First-principles data

CaZnOS (#186) | vdW-DF-cx | a: 3.737 angstrom | c-axis length: 11.277 angstrom [lab value: a = 3.757, c = 11.404 Å]
Heusler Ru2MnSi (#225) | HSEsol | cell volume per atom: 12 Å^3/atom
Tl4CdI6 (#128) | HSEsol | theoretical bandgap: 2.5 eV [lab value: band gap 2.8 eV]
half-Heusler TiNiSn | vdW-DF2 | theoretical lowest direct bandgap: 1.06 eV
PbCuAsS3 (Pmn21) | AM05 | theoretical lowest direct bandgap: 0.82 eV [lab value: band gap 1.33 eV (295 K)]
D023 ZrAl3 (#139) | BLYP | a: 4.058 angstrom | c-axis length: 17.586 angstrom [lab value: a = 4.009, c = 17.261 Å (diffraction)]
SrAuSi3 (I4mm) | LDA | compressional wave velocity v_p: 4.92 km s⁻¹ | transverse sound velocity v_t: 2.65 km s⁻¹ | Debye temperature θ_D: 332 K [lab value: Debye temperature 410 K (BaNiSn3 type, polycrystal, calorimetric, specific heat)]
β-pyrochlore RbOs2O6 | optB88-vdW | E_form: -1.4 eV per atom
Heusler Ni2MnSn (#225) | r2SCAN+rVV10 | a: 5.996 angstrom [lab value: a = 6.048 Å (L2_1 (Heusler))]
CaB6 (#221) | B3LYP | rigidity modulus μ of the isotropic aggregate: 91.2 GPa | Young's modulus (isotropic average): 228 GPa | ν_iso: 0.250 | c11: 446 GPa | c12: 5.3 GPa | c13: 5.3 GPa [lab value: Young's modulus 451.11 GPa (293 K)]
η-TiNi3 (#194) | BEEF-vdW, with its ensemble's spread | E_form: -0.5 eV per atom [lab value: formation enthalpy -138.8 kJ/mol (298 K)]
Ni3Sn4 (#12) | optB86b-vdW | rigidity modulus μ of the isotropic aggregate: 50.4 GPa | Young's modulus (isotropic average): 131 GPa | ν_iso: 0.295 | c11: 187 GPa | c12: 70.0 GPa | c13: 65.1 GPa [lab value: shear modulus 50 GPa (293 K, from Young's modulus and Poisson's ratio measured in compression), Young's modulus 133.3 GPa (298 K), Poisson's ratio 0.33 (298 K)]